Calculated properties

[r2SCAN meta-GGA] Ni8Zn3GeSi12 (F-43m, No. 216): E_f = -0.33 eV per atom
[r2SCAN+rVV10] Rb5Gd2Sc3O10 (Cmcm): E_f = -2.95 eV per atom
[r2SCAN meta-GGA] WAs6O12 (R-3, No. 148): E_f = -1.38 eV per atom
[r2SCAN+rVV10] Er6PdCl10 (P-1, No. 2): E_f = -2.18 eV per atom
[r2SCAN meta-GGA] NaPd3 (P63/mmc): E_f = 0.00 eV per atom
[DFT (PBEsol)] Tc3Si (C2/m, No. 12): E_f = -0.36 eV per atom
[r2SCAN+rVV10] AgSbSe (Pnma, No. 62): E_f = -0.09 eV per atom
[r2SCAN+rVV10] GdBi17Te17Se18S (Cm, No. 8): E_f = -0.35 eV per atom
[HSE06 hybrid DFT] LaB5C3NH3 (Cm): E_f = -0.44 eV per atom
[revTPSS] L12 ScPt3: E_f = -1.04 eV per atom; vs lab value: formation enthalpy = -380 kJ/mol
[r2SCAN meta-GGA] Nb4SiS4 (Ibam), no spin: E_f = -1.08 eV per atom
[r2SCAN meta-GGA] CaNiSi (P4/nmm, No. 129): E_f = -0.58 eV per atom
[r2SCAN meta-GGA] NiCu8P3 (P6_3, No. 173): E_f = -0.08 eV per atom
[r2SCAN meta-GGA] BaAl2As2 (P6_3/mmc, No. 194): E_f = -0.78 eV per atom
[DFT (PBEsol)] Sr16AuZr7O32 (P-1, No. 2): E_f = -3.01 eV per atom
[r2SCAN+rVV10] Na2LiBiO4 (P2/c, No. 13): E_f = -1.60 eV per atom
[r2SCAN meta-GGA] BaLaZr3Ru2SnSe (P4/nmm, No. 129): E_f = -1.04 eV per atom
[r2SCAN meta-GGA] LiBaAl3N4 (P4_2/m, No. 84): E_f = -1.28 eV per atom
[r2SCAN meta-GGA] NiCoTe4 (P2/m, No. 10): E_f = -0.15 eV per atom
[r2SCAN meta-GGA] LaTa4O12 (Im-3m, No. 229): E_f = -3.07 eV per atom
[r2SCAN meta-GGA] CuInZrS3 (Pnma, No. 62): E_f = -1.09 eV per atom
[HSE06 hybrid DFT] Na3Sr2YW4Re2O24 (I-4, No. 82): E_f = -2.33 eV per atom
[r2SCAN+U+rVV10] BiNi2TaRe2O14 (P3): E_f = -1.71 eV per atom
[r2SCAN+rVV10] NaBiO3 (sodium bismuthate) (Fddd, No. 70), spin-restricted: E_f = -1.28 eV per atom
[r2SCAN meta-GGA] SnV4O12 (P-1, No. 2): E_f = -2.34 eV per atom
[r2SCAN meta-GGA] Ba8Y4Cu12O25 (Pmmm, No. 47): E_f = -2.11 eV per atom
[r2SCAN+U+rVV10] BaLa2NiO5 (P-42_1m, No. 113): E_f = -2.98 eV per atom
[r2SCAN+rVV10] BaCdHfTe4 (Ama2, No. 40): E_f = -1.07 eV per atom
[r2SCAN+U] SnNb7V7SiO32 (P1, No. 1): E_f = -2.72 eV per atom
[r2SCAN meta-GGA] Li17Zr9N17 (Cm): E_f = -1.27 eV per atom
[r2SCAN meta-GGA] YPd3Ag2Hg (Cmmm, No. 65): E_f = -0.47 eV per atom
[r2SCAN meta-GGA] Zr13Pd11Cu2Pb13 (P1, No. 1): E_f = -0.55 eV per atom